Calculated properties

At the r²SCAN level, Nb32CN39 [I4/m] (no spin) shows a computed energy gap of 0.00 eV.
At the r²SCAN level, tetragonal Ag$_2$BeSiS$_4$ [I$\bar{4}$2m] shows a computed energy gap of 2.05 eV.
According to r²SCAN, Ba2P2S6 [P21/c] has a computed energy gap of 3.55 eV. When Ba2P2S6 (P21/c) is measured, the band gap is 4.3 eV (powder, 295 K, UV-vis diffuse reflectance).
According to r2SCAN+rVV10, rhombohedral Ge$_3$Se$_4$ [R$\bar{3}$m] has a computed energy gap of 0.00 eV.
At the HSE06 level, monoclinic ScNbO$_4$ [C2/m] shows a computed energy gap of 4.90 eV. Measurements on ScNbO4 (P2/c) find an optical gap of 4.8 eV (from a fit with excitons, not a Tauc plot, at room temperature, by diffuse reflectance, on a powder).
At the HSE06 level, tetragonal MgCd$_{11}$Zn$_4$Se$_{16}$ [I$\bar{4}$2m] shows a computed energy gap of 1.81 eV.
According to r2SCAN+rVV10, orthorhombic Ge$_4$SbTe$_5$ [Immm] has a computed energy gap of 0.00 eV.
According to r2SCAN+rVV10, Ca2OTe [P4/nmm] has a computed energy gap of 2.22 eV.
At the r2SCANh level, monoclinic TlAg$_7$Ga$_8$O$_{16}$ [C2/m] shows a computed energy gap of 1.96 eV.
According to HSE06, Sr24Hf3TcO32 [Pm-3m] has a computed energy gap of 3.70 eV.
According to DD-r2SCANH with spin-orbit coupling, hexagonal LiTaO$_2$ [P6$_3$/mmc] has a computed energy gap of 2.64 eV.
According to MS2, tetragonal Ta$_{11}$V$_4$ [P4$_2$/mnm] has a computed energy gap of 0.00 eV.